DFT results

formula	space group	case	theory	remark	result	measured
LiBi₂NbO₆	R3	R3 ordering, 71% unlike pairs	hybrid DFT (HSE06)	doubtful: a label or description may not fit the structure that was computed	median of the optical transition energies 7.168 eV	-
RhNi₆Ag	P4/mmm	-	DFT (r2SCAN)	doubtful: it includes the strain energy of another functional's geometry	heat of formation 0.1 eV per atom	-
Zr₂NbReS₈	Imm2	uniaxial strain ∥ [001]: +0.75%	rVV10	-	density of states N(E) averaged over approximately EF ± 0.4 eV 0.322 states/eV per atom; total energy per atom referenced to zero strain 0.414 meV/atom; uniaxial stress (+ tensile, − compressive) 0.893 GPa	-
HfSnPt₂S₈	C2/m	-	DFT (PBEsol)	doubtful	direction-averaged hole mass mh (harmonic mean) 0.869 m0	-
In₆Al₃GaP₁₀	Pm	(100)-plane biaxial strain: -3%	hybrid DFT (HSE06)	-	unit cell dimension a 7.146 Å; cell length b 3.926 Å; lattice constant c 16.24 Å; volumetric mass density 4.234 g/cm³; mean distance to the closest neighbouring atom 2.398 Å; minimum first-shell coordination distance d_min of Ga 2.318 Å	-
Sc₃HfAg₄	I4/mmm	I4/mmm ordering, 42% unlike pairs	AM05	-	density of states N(E) averaged over approximately EF ± 0.4 eV 1.120 states/eV per atom	-
AgZnTe₂	Fdd2	-	hybrid DFT (HSE06)	-	theoretical E_gap 0.0 eV	-
Ba2IrAuIn4	Amm2	-	BLYP	doubtful: it includes the strain energy of another functional's geometry	heat of formation -0.5 eV per atom	-
Cr₃RuAl₄	P4/mmm	-	mBEEF	-	magnetic moment per atom 1.2 μ_B/atom	-
W₂Re₂S₇Te	Pm	-	rVV10	-	volume 19 Å³/atom	-
Sc₄RuPd₂Zn	R-3m	-	DFT (r2SCAN)	-	density of states N(E) averaged over approximately EF ± 0.2 eV 0.522 states/eV per atom; Voigt–Reuss–Hill shear modulus 47.13 GPa; isotropic Young's modulus in the Voigt–Reuss–Hill (VRH) scheme 124.4 GPa; single-crystal elastic constant C11 177.8 GPa; single-crystal elastic constant C12 89.30 GPa; single-crystal elastic constant C13 79.92 GPa	-
Pb₃ZrTiSnO₉	Cm	(010)-plane biaxial strain: -1.5%	hybrid DFT (HSE06)	-	theoretical minimum vertical band gap 3.975 eV	-
LuCuO₃	Pbcm	-	hybrid DFT (HSE06)	-	strong optical absorption onset E_onset at 10 μm⁻¹ 2.860 eV; spectral reflectance at 589 nm 22.19 %; n(589 nm) 2.781; optical constant k at λ = 589 nm 0.000; n(193 nm) 1.546; optical constant k at λ = 193 nm 0.537	-
Co2NiCu	P21/m	+3% uniaxial strain along [100]	PET-OMat-S (machine-learned potential)	-	total energy per atom referenced to zero strain 6.279 meV/atom; uniaxial stress (+ tensile, − compressive) 6.010 GPa	-
Y₃Ni₄Ge₄	Immm	-	DFT (r2SCAN)	-	volumetric mass density 7.178 g/cm³; mean distance to the closest neighbouring atom 2.596 Å; unit cell dimension a 4.071 Å; cell length b 6.685 Å; lattice constant c 13.47 Å; mean distance between the nickel site and the 5 closest atoms 2.508 Å	-
TaVPt₂Se₈	P-1	-	rVV10	-	theoretical E_gap 0.0 eV	-
ErSeI	Pmmn	-0.5% biaxial strain in the (001) plane	rVV10	not the ground state	unit cell dimension a 4.202 Å; cell length b 5.642 Å; lattice constant c 8.739 Å; volumetric mass density 5.981 g/cm³; mean distance to the closest neighbouring atom 2.907 Å; minimum first-shell coordination distance d_min of I 3.049 Å	-
Cr₂W₅	C2/m	(010)-plane biaxial strain: -1.2%	DFT (PBEsol)	-	density of states N(E) averaged over approximately EF ± 0.2 eV 0.550 states/eV per atom; total energy per atom referenced to zero strain 8.091 meV/atom; direction-averaged in-plane stress σip (positive for tension) -7.215 GPa	-
gamma-MgH₂	Pbcn	uniaxial strain ∥ [010]: +0.8%	DFT (r2SCAN)	-	volume 10 Å³/atom	unstrained MgH2 (P42/mnm): volume = 10.27 Å³/atom (diffraction)
C₂F₃N	P2₁/c	pressure: 1.5 GPa	r2SCAN+D3(BJ)	-	volume 13 Å³/atom	-
AlCo₃	Pm-3m	(001)-plane biaxial strain: +3%	DFT (PBEsol)	-	orbital moment m_orb of the most strongly magnetic element 0.081 μ_B; total energy per atom referenced to zero strain 0.890 meV/atom; direction-averaged in-plane stress σip (positive for tension) -0.456 GPa	-
C₁₇Fe₅PtO₁₆	P-1	-	BEEF-vdW	doubtful: it includes the strain energy of another functional's geometry	heat of formation -0.7 eV per atom	-
Co₂Ru₄Ni₆Cu₃	C2/m	uniaxial strain ∥ [010]: -0.75%	HSE12	-	magnetic moment per atom 0.9 μ_B/atom	-
MnB₄	Immm	spin spiral with a rotation angle of 120°	DFT (PBEsol)	-	theoretical E_gap 0.0 eV	-